Calculated properties

orthorhombic Co₅Ge₂PdSi [Amm2, orthorhombic], at 3 gigapascals by DFT (PBEsol) -> volume 12 Å³ per atom
α-quartz-type carbon dioxide, at 10 gigapascals by DFT (PBEsol) -> volume 7 Å³ per atom; vs experimental value: CO2 (Pa-3) at ambient pressure: volume = 14.82 Å³/atom (150 K, diffraction)
Td-tungsten ditelluride, under biaxial strain of -1.2% in the (001) plane by rev-vdW-DF2 -> volume 26 Å³ per atom
cubic Pt₃Sb₂Se₂ [I2₁3, cubic] by DFT (PBE) -> volume 22 Å³ per atom